First-principles data

crystal; space group; theory; remark; result; expt.
Sc₃CrO₆; R3̄; BEEF-vdW; -; "lattice constant a 8.856 Å; lattice constant c 10.319 Å"; a = 8.82, c = 10.22 Å
AgNbO₃; Pbcm; DFT (PBE); -; "lattice constant a 5.645 Å; lattice constant b 5.714 Å; lattice constant c 15.657 Å"; a = 5.547, b = 5.604, c = 15.642 Å (polycrystal, 295 K, on the paper's own axes)
K₃NaSn₃Se₈; P4/nbm; DFT (PBEsol); -; "lattice constant a 8.087 Å; lattice constant c 13.697 Å"; -
Ru₂MnGe; Fm3̄m; DFT (PBE); -; lattice constant a 6.002 Å; a = 5.985 Å (L21, 298 K)
zinc-blende AlAs; F-43m; DFT (r2SCAN); -; lattice constant a 5.678 Å; a = 5.66 Å (zincblende, 291 K)
ErPO₄; I4₁/amd; BLYP; -; "lattice constant a 6.969 Å; lattice constant c 6.070 Å"; a = 6.863, c = 6.007 Å (zircon)
Be₃Al₂Si₆O₁₈ beryl; -; DFT (r2SCAN); -; "lattice constant a 9.215 Å; lattice constant c 9.212 Å"; a = 9.21, c = 9.17 Å (beryl, alkali-free natural beryl)
phenakite (Be₂SiO₄); -; HSEsol; -; "lattice constant a 12.395 Å; lattice constant c 8.190 Å"; a = 12.4, c = 8.24 Å (phenacite)
CeRu4Sb12; Im-3; r2SCAN+D4; -; lattice constant a 9.295 Å; a = 9.266 Å (filled skutterudite)
PbF2; Fm-3m; DFT-LDA; -; lattice constant a 5.812 Å; a = 5.93 Å (CaF2 type (C1), phase stable above 200 C)
CsLaP₄O₁₂; P2₁; RPBE; -; "lattice constant a 7.415 Å; lattice constant b 9.545 Å; lattice constant c 9.104 Å; cell angle β 99.69 degrees"; -
corundum-type V₂O₃; R3̄c; revPBE+D3; -; "lattice constant a 4.845 Å; lattice constant c 14.201 Å"; a = 4.952, c = 14.003 Å (corundum, single crystal, metallic phase)
α-NbO₂; I4₁/a; LAK; -; "lattice constant a 13.842 Å; lattice constant c 6.052 Å"; a = 13.698, c = 5.976 Å (diffraction)
BaFe₁₂O₁₉; P6₃/mmc; BLYP; -; "lattice constant a 5.940 Å; lattice constant c 23.578 Å"; a = 5.876, c = 23.17 Å (magnetoplumbite (M-type), 298 K)
NdB₄; P4/mbm; HSEsol; -; "lattice constant a 7.182 Å; lattice constant c 4.085 Å"; a = 7.22, c = 4.103 Å (295 K, powder XRD)
NbBr₅; P1̄; revTPSS; it relaxed far from the starting structure; "lattice constant a 8.039 Å; lattice constant b 8.571 Å; lattice constant c 10.913 Å; cell angle α 111.32 degrees; cell angle β 90.54 degrees; cell angle γ 116.35 degrees"; -